DFT results

When CdZnHg2STe3 (Amm2, orthorhombic) (-1.6% biaxial strain in the (001) plane) is calculated with r2SCAN, the volume is 30.7 A^3/atom.
We ran r2SCAN on Nb4TiN5 (Amm2, orthorhombic) and found that its volume is 10.6 A^3/atom.
When Sn3Ge4C (P3m1, trigonal) is calculated with HSE06, the volume is 23.9 A^3/atom.
Experimentally, Ti3Cu (P4/mmm) has a volume of 15.53 Å³/atom (diffraction). We ran HSE06 on Ti3Cu (Fm-3m, cubic) (remark: doubtful: the cells may be in different spin or electronic states, so their differences needn't come from the stated change) and found that its volume is 16.3 A^3/atom.
We ran mBEEF on NaLi2YP2 (P-3m1) and found that its volume is 17.3 A^3/atom.
We ran LDA on Mo3Al5 (Cmmm) and found that its volume is 14.6 A^3/atom.
Experimentally, Bi2Se2Te (R-3m) has a volume of 29.43 Å³/atom (diffraction). We ran GFN1-xTB (tight binding) on skippenite (Bi2Se2Te) (R-3m) and found that its volume is 27.3 A^3/atom.
When MoCuAl4 (I4/mmm) is calculated with SCAN, the volume is 17.3 A^3/atom.
We ran vdW-DF3-opt1 on AlSeI (C2/m, monoclinic) and found that its volume is 31.1 A^3/atom.
When Zr3C2N (I4/mmm, tetragonal) is calculated with HSE06, the volume is 12.6 A^3/atom.
We ran HSE06 on Er2SbO2 (I4/mmm, tetragonal) and found that its volume is 19.2 A^3/atom.
Measurements on unstrained Ag (Fm-3m) find a volume of 16.87 Å³/atom (diffraction). We ran LDA on Ag (Fm-3m) (+0.75% biaxial strain in the (110) plane) and found that its volume is 16.2 A^3/atom.